DFT results

LDA gives Y2ScIrGa3Sn2 (Amm2) (remark: doubtful: it includes the strain energy of another functional's geometry) an energy of formation of -0.75 eV per atom.
HSE06+D3 predicts that C$_5$H$_5$ClIN (P2$_1$/m) (ε = -2.25% along [001], all other strain components zero) has a calculated smallest direct gap of 3.149 eV and a hole mass (harmonic mean over directions) of 3.047 m_e.
PET-OMat-S (machine-learned potential) gives Ni$_2$TiW$_5$ (P$\bar{4}$m2) a lowest optical phonon at the zone centre (negative if imaginary) of 78.67 cm⁻¹.
TPSS gives Pb$_3$MgSe$_2$Te$_2$ (Cmm2) (same cell size and shape as MgHg$_3$Se$_2$Te$_2$) a density of states within about 0.2 eV of the Fermi level of 0.225 states/eV per atom.
r2SCAN+rVV10 gives MoNbHfS$_6$ (R3) (remark: not the ground state; doubtful) a volume of 20.5 Å³ per atom.
r2SCAN predicts that UAs$_2$ (uranium diarsenide) (Pnma) has a net moment of 0.68 μB per atom.
LAK predicts that GeCN$_2$ (P6$_3$/mmc) has a calculated band gap of 0.33 eV.
r2SCAN gives SnSi3O8 (Immm) (-0.75% uniaxial strain along [100]) a lattice constant a of 5.603 Å, a lattice constant b of 6.057 Å, a lattice constant c of 6.260 Å, a density of 5.174 g/cm³, a mean distance to the nearest neighbour of 1.793 Å and a shortest distance from Si to its first shell of neighbours of 1.751 Å.
r2SCAN gives FeNaO$_6$I (P312) (under an applied pressure of 5 GPa) a largest spin moment on one atom of 1.796 μB and a median energy of the optical transitions of 4.809 eV.
MS-B86bl predicts that corundum-type divanadium trioxide (R$\bar{3}$c) (-0.5% biaxial strain parallel to (11$\bar{2}$0)) has a volume of 10.2 Å³ per atom. When unstrained V2O3 (R-3c) is measured, the volume is 9.86 Å³/atom (diffraction).
r2SCAN gives Sn3SeTe2 (P-3m1) (+0.5% uniaxial strain along [0001]) a lowest optical phonon at the zone centre (negative if imaginary) of -63.39 cm⁻¹.
PBEsol+DMFT predicts that CuSrCa$_2$O$_4$ (Cmmm) has a largest lasting moment of a d shell in the paramagnet of 0.115 μB, a largest instantaneous moment of a d shell of 0.701 μB and a mass enhancement of the quasiparticles of 1.245.
PBEsol gives SnV$_6$Ta$_4$Si (P$\bar{3}$m1) a density of states within about 0.4 eV of the Fermi level of 1.021 states/eV per atom.
HSE06 gives Ga$_4$B$_2$N$_4$AsP (Cm) a calculated smallest direct gap of 2.009 eV.
vdW-DF2 gives CdHg4Se5 (I-4) a bulk modulus of 34 GPa.
PBEsol+SOC predicts that MnBSi (P2$_1$/m) has a density of states within about 0.2 eV of the Fermi level of 0.202 states/eV per atom.
r2SCAN gives SrCaIrAuIn4 (P1) (+2% biaxial strain in the (001) plane) a volume of 24.4 Å³ per atom.
GAM gives Ag2CuTiSe4 (I-4) (remark: doubtful: it includes the strain energy of another functional's geometry) an energy of formation of -0.21 eV per atom.
LDA gives AsCl$_5$ (arsenic(V) chloride) (C2/m) (under an applied pressure of 1 GPa) (remark: doubtful) a hole mass (harmonic mean over directions) of 3.315 m_e.
MACE-MPA-0 (machine-learned potential) predicts that Cd2SnGeSb4 (Ama2) has an energy of formation of 0.02 eV per atom.
PET-OMat-S (machine-learned potential) predicts that ZrW2Se4Te2 (P3m1) (remark: doubtful: it includes the strain energy of another functional's geometry) has an energy of formation of -0.53 eV per atom.
PBEsol+DMFT predicts that CrV2MoN4 (P-3m1) (P-3m1 order with 18% unlike pairs) has a largest lasting moment of a d shell in the paramagnet of 0.558 μB, a largest instantaneous moment of a d shell of 1.954 μB and a mass enhancement of the quasiparticles of 1.442.
r2SCAN gives YMg$_4$Sr$_3$ (P4/mmm) an elastic constant C33 of 34.03 GPa, an elastic constant C44 of 24.00 GPa, a Poisson's ratio (Hill average) of 0.242, a longitudinal speed of sound in a polycrystal of 4.066 km/s, a transverse speed of sound in a polycrystal of 2.372 km/s and an elastic Debye temperature of 241.0 K.
PBEsol+D3 gives C$_{20}$H$_{10}$N$_2$ (P$\bar{1}$) (under an applied pressure of 1.5 GPa) a mean electron mass of 2.29 electron masses.
GLLB-SC predicts that Sr$_2$AsF (R$\bar{3}$m) has a mean electron mass of 0.37 electron masses.
PBEsol gives CdSiN2 (R-3m) a density of states within about 0.2 eV of the Fermi level of 0.205 states/eV per atom and a mean Fermi velocity of 2.505 10⁵ m/s.
r2SCAN predicts that CuIr$_4$Ti (F$\bar{4}$3m) has a lowest optical phonon at the zone centre (negative if imaginary) of -97.75 cm⁻¹.
WC predicts that In$_4$Ag (I4$_1$/a) (remark: doubtful: it includes the strain energy of another functional's geometry) has an energy of formation of 0.01 eV per atom.
PET-OMat-S (machine-learned potential) predicts that Cs$_2$HAuBr$_6$ (I4/mmm) has an energy of formation of -1.04 eV per atom.
r2SCAN gives Cu3IrCd8 (Pm-3m) (on the lattice of Cu3IrIn8) a mean distance to the nearest neighbour of 2.734 Å and a mean distance from the Cd site to its 4 nearest neighbours of 2.734 Å.
AM05+U+SOC gives ZnAg$_2$O$_4$ (Fd$\bar{3}$m) (same cell size and shape as Cu$_2$ZnO$_4$) (remark: doubtful: a missing or small moment may come from starting with too little spin, or none) a density of states within about 0.4 eV of the Fermi level of 1.000 states/eV per atom.
PET-OMat-S (machine-learned potential) predicts that PtPdCe$_4$N$_4$ (Cmmm) has an energy of formation of -1.35 eV per atom.